Calculations on CrMn₂Ga [Fm3̄m, No. 225] (+2.4% biaxial strain parallel to (001)) with r2SCAN meta-GGA yield a calculated VBM–CBM gap of 0.00 eV.
With PET-OMat-S (machine-learned potential), we obtain for Rh₃Ir [Pm3̄m, No. 221] (-3% strain applied along the [001] axis) (remark: without LO-TO splitting) a highest phonon wavenumber at q = 0 (without LO–TO splitting) of 230 cm⁻¹.
With LAK, we obtain for HfAu6Ga [P4/mmm] (remark: doubtful: it includes the strain energy of another functional's geometry) a heat of formation of -0.06 eV per atom.
With HSEsol+SOC, we obtain for PbSnSSe [P2/m, No. 10] (+1.6% biaxial strain parallel to (010), zero out-of-plane strain) a calculated VBM–CBM gap of 0.00 eV.
With DFT-LDA, we obtain for Mo2Zn [P-3m1] (on the lattice of Mo2Al) a density of states within about 0.2 eV of the Fermi energy of 0.377 states/eV per atom and a mean Fermi speed of 6.027 10⁵ m/s.
With Stillinger-Weber (force field), we obtain for Hg₃Zn₅S₅Se₃ [P3m1, No. 156] a wavenumber of the lowest-lying optical phonon at the Brillouin zone centre (negative if imaginary) of 23.23 cm⁻¹.
Calculations on ZrHf2W [P4/mmm] with DFT (PBEsol) yield a V/N of 19.9 A^3/atom.
Calculations on TlAsSe₂ [R3m, No. 160] with MACE-MPA-0 (machine-learned potential) yield a wavenumber of the lowest-lying optical phonon at the Brillouin zone centre (negative if imaginary) of 43.46 cm⁻¹.
Calculations on MoRh₃Al₂ [P4/mmm, No. 123] with DFT (PBEsol) yield a density of states within about 0.2 eV of the Fermi energy of 0.385 states/eV per atom, a shear modulus (VRH average) of 135.0 GPa, a Young's modulus (Voigt–Reuss–Hill average) of 341.0 GPa, an elastic constant C11 of 438.0 GPa, an elastic constant C12 of 115.8 GPa and an elastic constant C13 of 174.6 GPa.
Calculations on MoP₂ (molybdenum diphosphide) [Fd3̄m, No. 227] with PET-MAD-S 1.6 (machine-learned potential) yield a bulk modulus of 46 GPa. Experiment gives MoP2 (Cmc21) a bulk modulus of 238 GPa (equation-of-state fit to compression data).
With DFT (PBEsol), we obtain for Pd₂AgZn [P4/mmm, No. 123] (at the lattice parameters of Au₂AgZn) a 300 K lattice-scattering resistivity in the basal plane of 3.825 μΩ·cm, a phonon contribution to the c-axis resistivity at 300 K of 3.894 μΩ·cm, an electron-phonon coupling constant λ of 0.137 and a mean free path of electrons at 300 K of 33.66 nm.
Calculations on Sc₂ZnPd [Fm3̄m, No. 225] with DFT (PBEsol) yield a density of states within about 0.2 eV of the Fermi energy of 0.639 states/eV per atom, a mean Fermi speed of 4.560 10⁵ m/s, a Drude ħω_p (rms average over x, y and z) of 4.630 eV and a direction-averaged ρλ of 11.63 10⁻¹⁶ Ω m².
With HSE06 hybrid DFT, we obtain for ScGaN2 [P2/m] (+2.4% biaxial strain in the (100) plane) a unit cell dimension a of 5.230 Å, a lattice constant b of 3.165 Å, a c-axis lattice parameter of 7.754 Å, a ρ_calc of 5.537 g/cc, a mean distance to the closest neighbouring atom of 2.125 Å and a shortest Ga nearest-neighbour distance of 2.097 Å.
Calculations on Be₂ZnHgSe₄ [I4̄, No. 82] with WC yield a V/N of 20.8 A^3/atom.
Calculations on AcAg₂BS₄ [I222, No. 23] with PET-OMat-S (machine-learned potential) yield a V/N of 20.3 A^3/atom.
With r2SCAN meta-GGA, we obtain for La₂Pt₂Mg [C2/m, No. 12] a unit cell dimension a of 7.544 Å, a lattice constant b of 8.689 Å, a c-axis lattice parameter of 4.614 Å, a ρ_calc of 9.605 g/cc, a mean distance to the closest neighbouring atom of 2.887 Å and a mean Mg–neighbor distance (4 nearest neighbors) of 2.781 Å.